First-principles data

Within HSE06 hybrid DFT, triclinic Bi4AlB11S24 in P1, No. 1 is found to have a computed E_g^dir of 3.02 eV and a computed band-gap energy (incl. SOC) of 2.51 eV.
Nb2O5 in Fmm2 was studied in r2SCAN meta-GGA, where its computed E_g^dir equals 1.88 eV. Measurements on Nb2O5 (orthorhombic, Pbam) find a band gap of 3.5 eV.
Within HSE06 hybrid DFT, orthorhombic Cs2B4O7 in Fdd2, No. 43 is found to have a computed E_g^dir of 5.82 eV.
orthorhombic SnGeS2 in Pmc2_1, No. 26 was studied in HSE06 hybrid DFT, where its computed E_g^dir equals 1.90 eV, its mass per unit volume equals 4.55 g/cm^3 and its E_hull (compound itself excluded from the hull) equals 45 meV/atom.
Within HSE06 hybrid DFT, orthorhombic Sn(NH2)2 in Cmc2_1, No. 36 is found to have a computed E_g^dir of 1.35 eV.
Within HSE06+D3, triclinic Hg2HfCl6 in P-1, No. 2 is found to have a computed E_g^dir of 3.88 eV and a mass per unit volume of 5.53 g/cm^3.
Within HSE06 hybrid DFT, monoclinic NaAsS2 in P2_1/c, No. 14 is found to have a computed E_g^dir of 2.16 eV. Experiment gives it a band gap of 2.23 eV.
cubic LiSr2MnH6 in Fm-3m, No. 225 was studied in r2SCANh, where its computed E_g^dir equals 2.88 eV and its mass per unit volume equals 3.88 g/cm^3.